DFT (LDA) run on HfRuCl6 (P-31m) finished: mean atomic volume = 23 Å³ per atom
DFT-r2SCAN run on NiAs-type PtSn (P6₃/mmc, #194) finished: mean atomic volume = 20 Å³ per atom; vs observed: volume = 19.78 Å³/atom (diffraction)
DFT-PBEsol run on NbCu₇ intermetallic (Fm3̄m, #225) finished: mean atomic volume = 12 Å³ per atom
DFT-r2SCAN run on strontium scandium oxide (Sr₃Sc₂O₇) (I4/mmm, #139) finished: mean atomic volume = 15 Å³ per atom
GFN1-xTB (tight binding) run on wurtzite indium arsenide finished: mean atomic volume = 28 Å³ per atom; vs observed: InAs (F-43m): volume = 27.79 Å³/atom (diffraction)
OFR2 run on chalcopyrite magnesium germanium phosphide, at 6 gigapascals finished: mean atomic volume = 20 Å³ per atom
DFT-PBEsol run on BaCaPb intermetallic (Pnma, #62), ε_biax = -0.5% in the (100) plane finished: mean atomic volume = 37 Å³ per atom
r2SCAN+rVV10 run on MgAl2S4 (R-3m) finished: mean atomic volume = 20 Å³ per atom; vs observed: MgAl2S4 (Pnma): volume = 19.10 Å³/atom (diffraction)
DFT (LDA) run on InSnSe (R-3m) finished: mean atomic volume = 31 Å³ per atom
DFT-HSE06 run on aluminum gold oxide (Al₃AuO₆) (P1̄, #2), at 2 gigapascals finished: mean atomic volume = 10 Å³ per atom
SevenNet-0 (machine-learned potential) run on CrRh intermetallic (Pmma, #51) finished: mean atomic volume = 13 Å³ per atom
CHGNet 0.3.0+D3(BJ) (machine-learned potential) run on WS2 (P-6m2), -0.75% biaxial strain in the (0001) plane finished: mean atomic volume = 18 Å³ per atom; vs observed: unstrained WS2 (R3m): volume = 17.74 Å³/atom (diffraction)
PET-MAD-S 1.6+D3(BJ) (machine-learned potential) run on SeO3 (P-421c), at 2 GPa finished: mean atomic volume = 14 Å³ per atom; vs observed: SeO3 (P-421c) at ambient pressure: volume = 15.32 Å³/atom (diffraction)
SevenNet-0 (machine-learned potential) run on tin dioxide (Fd3̄m, #227), [110] axis strained uniaxially by -3.6% finished: mean atomic volume = 15 Å³ per atom; vs observed: unstrained SnO2 (P42/mnm): volume = 11.92 Å³/atom (diffraction)
DFT-PBEsol run on A15 Nb3Pt (Pm-3n) finished: mean atomic volume = 17 Å³ per atom; vs observed: volume = 17.13 Å³/atom (diffraction)
DFT-HSE06 run on AsCl₆Ga (R3̄, #148) finished: mean atomic volume = 23 Å³ per atom
DFT-HSE06 run on Zr3GeO8 (I-42m), at 3 GPa finished: mean atomic volume = 11 Å³ per atom; vs observed: Zr3GeO8 (I-42m) at ambient pressure: volume = 10.91 Å³/atom (diffraction)
DFT-r2SCAN run on ordered In₂Se₀.₅S₀.₅ (R3̄m, #166), at 1 gigapascals finished: mean atomic volume = 26 Å³ per atom
DFT-PBEsol run on Sr₂Au₃Ag₄ intermetallic (Fmmm, #69), [001] axis strained uniaxially by -0.75% finished: mean atomic volume = 21 Å³ per atom
DFT-r2SCAN run on Pt₆SbSi (P4/mmm, #123) finished: mean atomic volume = 16 Å³ per atom
r2SCAN+D3(BJ)-ATM run on C2H5N11O2 (P-1), at 3 GPa finished: mean atomic volume = 9 Å³ per atom; vs observed: C2H5N11O2 (P-1) at ambient pressure: volume = 10.44 Å³/atom (153 K, diffraction)
DFT-HSE06 run on As₂Ba₂Bi₂CaCd₂Mg (Cm, #8) finished: mean atomic volume = 31 Å³ per atom
MACE-MPA-0 (machine-learned potential) run on Ir₃AgCu₂ intermetallic (P3m1, #156), ε_biax = -0.5% in the (101̄0) plane finished: mean atomic volume = 14 Å³ per atom
DFT-r2SCAN run on hafnium tantalum titanium oxide (HfTaTi₂O₈) (C2/m, #12) finished: mean atomic volume = 11 Å³ per atom
DFT-HSE06 run on cadmium mercury zinc selenide (CdHgZn₄Se₆) (P3m1, #156) finished: mean atomic volume = 25 Å³ per atom
DFT-PBEsol run on ordered Hg₀.₆Zn₀.₄Se (Cm, #8), [100] axis strained uniaxially by +2% finished: mean atomic volume = 26 Å³ per atom
DFT-PBEsol run on cadmium tin nitride (I4₁/amd, #141) finished: mean atomic volume = 13 Å³ per atom
SCAN+rVV10 run on tin zinc antimonide (Sn₂ZnSb₂) (P3m1, #156) finished: mean atomic volume = 27 Å³ per atom
DFT-PBEsol run on strontium magnesium zirconium oxide (Sr₃MgZr₄O₁₂) (P4̄2m, #111) finished: mean atomic volume = 13 Å³ per atom
DFT-r2SCAN run on As₂B₅N₃ (Cm, #8), ε_biax = +1% in the (001) plane finished: mean atomic volume = 9 Å³ per atom
PET-OMAD-S (machine-learned potential) run on Hf₄Nb₄Mo intermetallic (I4/mmm, #139), [100] axis strained uniaxially by -1.2% finished: mean atomic volume = 19 Å³ per atom
WC run on TlSe-type In₀.₅Ga₀.₅Se, starting from the I4/mcm structure finished: mean atomic volume = 25 Å³ per atom